trigonal SnSSe (P-3m1, trigonal); PBE+D3(BJ) (remark: doubtful); static dielectric constant 18.3
B-Nb2O5 (C2/c), -1.5% uniaxial strain along [100]; PBEsol; electron effective mass m* 1.23 m_e; vs experiment: Nb2O5 (α): electron mass = 4 m_e (oxygen-deficient, n-type, Seebeck effect)
A15 Ta3Si (Pm-3n, cubic); PBEsol; lowest optical phonon frequency at Γ (imaginary shown as negative) 43.44 1/cm
orthorhombic KCu2VSe4 (Ama2, orthorhombic), -2% biaxial strain in the (100) plane; MACE-MPA-0 (machine-learned potential); atomic volume 25.4 Å3/atom; vs experiment: unstrained KCu2VSe4 (Ama2): volume = 24.37 Å³/atom (293 K, diffraction)
tetragonal Li3PS4 (I-42m, tetragonal); optB88-vdW; atomic volume 19.7 Å3/atom
alpha-LiAlO2, +1% uniaxial strain along [0001], other dimensions held; PBE; computed direct band gap 6.494 eV
anatase-type SnO2 (I41/amd); HSE06@PBE; computed electronic band gap 3.25 eV; vs experiment: SnO2 (P42/mnm): band gap = 3.6 eV (0 K)
orthorhombic SiGe (Pmma, orthorhombic); PBEsol (remark: without LO-TO splitting); highest optical phonon frequency at Γ 480 1/cm; vs experiment: Si0.5Ge0.5 (diamond-type random alloy, Fd-3m): highest zone-centre phonon = 490 cm⁻¹ (film, 300 K, Raman scattering)
KBr (Fm-3m), on the lattice of KCl; GW (G0W0@PBE); computed electronic band gap 7.51 eV; vs experiment: unstrained KBr (phase not stated): band gap = 7.5 eV (50 K)
Ga3AlP2As2 (P-4m2); PBEsol; atomic volume 21.5 Å3/atom
tetragonal Ge3STe2 (I4/mmm, tetragonal); r²SCAN+rVV10 (remark: doubtful: it includes the strain energy of another functional's geometry); heat of formation -0.02 eV atom⁻¹
hexagonal HfWN2 (P-6m2, hexagonal), +6.75% shear strain between [0001] and [11-20]; LDA; electronic density of states near the Fermi level (within about 0.2 eV) 0.182 states/eV per atom; average vF 2.600 10⁵ m/s; strain energy 32.45 meV/atom; τ 14.33 GPa
Fe3Ni4 (C2/m), -1% biaxial strain in the (100) plane; PET-OMat-S (machine-learned potential); strain energy 1.884 meV/atom; mean biaxial stress (tension positive) -2.759 GPa
rutile NbO2, at 3 GPa; optB88-vdW; computed electronic band gap 0.00 eV; vs experiment: NbO2 (I41/a) at ambient pressure: band gap = 0.88 eV
orthorhombic Tl2Ag2SnS4 (Ibam, orthorhombic); PBEsol; harmonic average of the effective mass of holes over crystal directions 0.865 m_e
Be2Zn2S3Se (P3m1); PBE; harmonic average of the effective mass of holes over crystal directions 0.412 m_e